First-principles data

HfVO4 (I41md, tetragonal), +1.5% uniaxial strain parallel to [100] by DFT (PBEsol) → density of states within about 0.4 eV of the Fermi level 0.363 states/eV per atom, spin polarisation near the Fermi level 94.00 %, largest spin moment on one atom 0.996 μB, energy relative to the unstrained cell 2.856 meV/atom, uniaxial stress, positive in tension 5.802 GPa
ZnMgSe2 (Cm, monoclinic), Pm site ordering by r2SCAN0 (remark: doubtful: it includes the strain energy of another functional's geometry) → energy relative to the Pmc21 order 5.739 meV/atom
C14 TiCr2, (10-10) plane strained biaxially by -2.25%, remaining dimensions unchanged by DFT (r2SCAN) → mean distance to the nearest neighbour 2.470 Å, shortest distance from Ti to its first shell of neighbours 2.720 Å, longest distance from Ti to its first shell of neighbours 2.947 Å
FeMg6Ge2 (P-62m) by DFT (r2SCAN) (remark: doubtful: the run may have ended in a false, metastable or unconverged electronic or spin state) → lowest optical phonon at the zone centre (negative if imaginary) -270.6 cm⁻¹
Zn2InSb2 (P-3m1, trigonal) by r2SCAN+SOC → volume 25 Å³ per atom
Pd4Te3SeBr8 (Cm, monoclinic), same cell size and shape as Pd4Te3SeI8 by HSE06+D3(BJ) → calculated smallest direct gap 1.468 eV
CuS (P63/mmc) by TM → volume 14 Å³ per atom; vs experiment: CuS (Cmcm): volume = 16.71 Å³/atom (8 K, diffraction)
BaB6 (Pm-3m, cubic) by RPA@r2SCAN → formation energy -0.5 eV per atom; vs experiment: formation enthalpy = -79.6 kcal/mol (298 K)